Crystal & Symmetry & System & Method & Volume per atom [A^3/atom] & measured \\
\hline
Ga$_{2}$AlN$_{3}$ & P3m1, trigonal & - & PBE+D4 & 11.1 & - \\
VPt$_{2}$Si$_{3}$ & Pmc2$_{1}$, orthorhombic & (001)-plane biaxial strain: -2.4% & PET-OMAD-S (machine-learned potential) & 13.6 & - \\
Cd$_{2}$Zn$_{2}$S$_{3}$Se & P3m1, trigonal & +3.6% uniaxial deformation along [1-100] & GGA-PBEsol & 23.0 & - \\
ScAlN$_{2}$ & P3m1, trigonal & - & AM05 & 12.3 & - \\
Sc$_{2}$O$_{3}$ & R-3c, rhombohedral & +1% uniaxial deformation along [0001] & rigid-ion Morse (force field) & 11.8 & unstrained Sc2O3 (Ia-3): volume = 11.89 Å³/atom (296 K, diffraction) \\
YInAlN3 & P3m1 & - & r²SCAN & 11.9 & - \\
NaLiAg$_{2}$In$_{4}$S$_{8}$ & C2, monoclinic & (001)-plane biaxial strain: +1.5% & GGA-PBEsol & 24.5 & - \\
InGa$_{4}$P$_{3}$Sb$_{2}$ & Cm, monoclinic & - & GGA-PBE & 25.8 & - \\
GaAl$_{3}$As$_{4}$ & Amm2, orthorhombic & (100)-plane biaxial strain: -2.4% & PET-MAD-S 1.6 (machine-learned potential) & 22.1 & - \\
B1 CsBr & - & - & WC & 46.8 & - \\
ZnGa$_{2}$S$_{4}$ & P1, triclinic & - & GGA-PBEsol & 20.6 & - \\
In$_{4}$P$_{2}$NSb & R3m, rhombohedral & (0001)-plane biaxial strain: +0.5% & PET-OMat-S (machine-learned potential) & 26.0 & - \\
Zn$_{2}$SSe & R3m, rhombohedral & - & Stillinger-Weber (force field) & 21.4 & - \\
Hf$_{3}$TiN$_{4}$ & Pm-3m, cubic & +2.4% uniaxial deformation along [111] & GGA-PBEsol & 11.0 & - \\
Pb$_{3}$SnTe$_{4}$ & Cmmm, orthorhombic & - & LDA & 31.7 & - \\
KNbO$_{3}$ & Pm-3m, cubic & - & SevenNet-0 (machine-learned potential) & 13.4 & KNbO3 (P4mm): volume = 12.98 Å³/atom (diffraction) \\